Simulation summary

DD-RSH-CAM gives In2ZnSiO6 in #148 a theoretical energy gap of 4.75 eV.
PBEsol+D3 gives ordered MgTe0.5S0.5 in #6 (remark: doubtful: it includes the strain energy of another functional's geometry) an energy of mixing ΔE_mix (reference states: MgS and MgTe, both in space group R3m) of 25.15 meV per atom.
PET-OMat-S (machine-learned potential) predicts that AgRb3I4 in #65 has a volume of 50.0 Å³/atom.
r²SCAN gives Sn3CoRe2 in #65 (in the unit cell of Mn2CoSn3) a ⟨dNN⟩ of 2.704 Å and a Re-site bond length averaged over the 10 nearest neighbours of 2.741 Å.
rMS-RPBEl predicts that Al3In3Sb2As4 in #156 (remark: doubtful: the gap is so narrow that the bands may be inverted) has a mh* (harmonic average over directions) of 0.112 m₀.
SOGGA gives TaSnAsO6 in #149 a mh* (harmonic average over directions) of 1.367 m₀.
r²SCAN gives α-NaFeO2-type HfSrN2 in #166 a lowest optical-branch frequency at the BZ center (negative for an imaginary mode) of 89.85 1/cm.
HISS predicts that NiGe2 in #140 has a volume of 13.9 Å³/atom.
r²SCAN gives VSrNO2 in #99 (in the unit cell of SrNbNO2) a ⟨dNN⟩ of 1.970 Å and a V-site bond length averaged over the 5 nearest neighbours of 1.930 Å.
BEEF-vdW predicts that VHf2S2Se4 in C2 has an enthalpy of formation of -1.15 eV/atom.
DFT-LDA predicts that SnNi4Zr in #216 has a volume of 12.9 Å³/atom.
PET-OMAD-S (machine-learned potential) predicts that Nb2TaAsP2 in #44 has a lowest optical-branch frequency at the BZ center (negative for an imaginary mode) of 51.47 1/cm.
r²SCAN gives Pb2SnCGe2 in #119 (sheared by +5.4% between the [001] and [110] axes) a DOS within ~0.2 eV of EF of 0.239 states/eV per atom, a strain energy Es of 8.683 meV per atom and a shear stress τ of 1.943 GPa.
MEAM (force field) gives CoMn3Ni4 in P4/mmm (+2.4% uniaxial strain along [110], other dimensions held) (remark: not the ground state; without LO-TO splitting) a highest optical phonon frequency at Γ of 278 1/cm.
HSE03 gives Mo2C in P-3m1 a DOS within ~0.4 eV of EF of 0.461 states/eV per atom.
r²SCAN gives BaHSBr in #186 (remark: without LO-TO splitting) a highest optical phonon frequency at Γ of 2709 1/cm.
rMS-RPBEl predicts that BaKSeI in #123 has a CBM effective mass of 0.51 m₀.
GGA-PBEsol predicts that TiAuIn in F-43m (remark: doubtful) has a static dielectric constant κ of 31.0.
r²SCAN+D3(BJ)-ATM predicts that In4SeS5 in Cm has a theoretical energy gap of 1.26 eV.
r²SCAN predicts that AlSbO3 in #160 (remark: without LO-TO splitting) has a highest optical phonon frequency at Γ of 701 1/cm.
r²SCAN gives VRuTa3N5 in #156 a theoretical energy gap of 0.00 eV.
In the lab, HgCu2I4 (I-42m) shows a band gap of 1.96 eV (film, optical measurement). RS-DDH gives tetragonal HgCu2I4 ([001] axis strained uniaxially by -1.5%) a theoretical energy gap of 2.10 eV.
HISS+SOC predicts that ZnScCd2 in #216 has a theoretical energy gap of 0.00 eV.
DFT-LDA predicts that In2Ga4AlP7 in Imm2 has an enthalpy of formation of -0.38 eV/atom.